Calculated properties

compound	symmetry	system	observed	functional	remark	result
orthorhombic TiNiSi	-	(100) facet, 12.3 Å thick film	-	DFT-PBE	-	WF 4.69 eV
NaNCO	No. 160	neutral Vac_N center, 32-site supercell, all Δμ = 0 relative to the elemental phases	-	PBEsol+D3(BJ)	doubtful: it includes the strain energy of another functional's geometry	formation energy 3.68 eV
Ga2AlP3	I-4m2	neutral O interstitial, 30-atom cell, from the pure elements	-	SevenNet-0 (machine-learned potential)	-	formation energy -1.41 eV
sinoite (Si2N2O)	-	(010) facet, 5.5 Å thick film	-	DFT (LDA)	-	electron affinity 3.99 eV
Li3AuH4O4	No. 8	two-dimensional structure, layer number N = 1	-	PBE+D3(BJ)	-	thickness between the outermost atoms 4.245 angstrom; a-axis lattice constant 2.993 angstrom; b-axis lattice constant 6.619 angstrom
monoclinic Li2ZrO3	No. 15	-	smallest direct gap = 5.5 eV (powder, UV-vis diffuse reflectance)	HSE06@PBE	-	theoretical direct gap Eg,dir 5.836 eV
NaBiSSe	No. 160	(11-20) facet, 4.1 Å thick film	-	HSE06@PBE	-	electron affinity 2.45 eV
TiSnO4	No. 119	(100) facet, 7.8 Å thick film	-	PBEsol+U	-	theoretical VBM–CBM gap 2.54 eV
ordered Ga0.25In0.75Sb0.5As0.5	No. 25	-	-	PET-OMat-S+D3(BJ) (machine-learned potential)	-	mean atomic volume 30.2 A^3/atom
tetragonal BaNi2P4	-	La_Ba center, 1 in every 4 substituted	-	DFT-PBEsol	-	ΔE_sub -0.39 eV
KTlF3	No. 225	-	-	DFT-PBE	-	calculated density 4.565 g/cm^3; mean nearest-neighbor separation 2.475 angstrom; a-axis lattice constant 9.562 angstrom; average bond length from K to its 12 closest atoms 3.386 angstrom
YNiO3	No. 62	-	YNiO3 (monoclinic perovskite, P21/c): ordered moment = 0.7 μB (for Ni, Ni4+ site of charge-disproportionated structure)	DFT-PBE	-	largest on-site spin moment 0.776 μ_B
ordered Hf0.5Zr0.5O2	No. 59	-	-	HSE06@PBE	-	theoretical VBM–CBM gap 6.29 eV
Ge5Si	No. 44	(010) facet, H-capped slab of thickness 6.1 Å	-	HSE06@PBE	-	theoretical VBM–CBM gap 1.88 eV
chalcopyrite CuInS2	-	(110) facet, 3.9 Å thick film	-	DFT-PBE	doubtful: it includes the strain energy of another functional's geometry	γ_surf 0.42 J m-2
LiAg2	No. 164	(0001) facet, 20.4 Å thick film	-	PBE+D3	-	γ_surf 1.05 J m-2
Al3Ni2	No. 166	-	-	PW91	-	DOS near EF (about ±0.4 eV) 0.688 states/eV per atom
TaNbO5	No. 26	neutral Vac_Ta center, 28-site supercell, all Δμ = 0 relative to the elemental phases	-	RPBE	doubtful: it includes the strain energy of another functional's geometry	formation energy 17.38 eV
CoSe	No. 194	(11-20) facet, 3.5 Å thick film	-	DFT-PBE	-	DOS near EF (about ±0.4 eV) 0.761 states/eV per atom
MnB2	P6/mmm	-	ordered moment = 2.6 μB (powder, for Mn, neutron diffraction)	LAK	-	DOS near EF (about ±0.4 eV) 0.117 states/eV per atom; largest on-site spin moment 3.014 μ_B
ScSbSeTe2	R3m	sheet, 1 layer	-	MACE-MPA-0 (machine-learned potential)	doubtful: it includes the strain energy of another functional's geometry	formation energy per atom -0.76 eV atom⁻¹
Li6CdZn	R-3m	Au substituting for Li (next to 1 Cd, 10 Li and 3 Zn), 1 in 24	-	LAK	-	DOS near EF (about ±0.4 eV) 0.369 states/eV per atom
ordered Cs0.5K0.5F	No. 123	(110) facet, 11.7 Å thick film	-	PET-MAD-S 1.6 (machine-learned potential)	-	γ_surf 0.09 J m-2
ordered In0.5Ga0.5S	No. 164	two-dimensional structure, 3-layer	-	HSE06@PBE	doubtful	ionisation energy 6.29 eV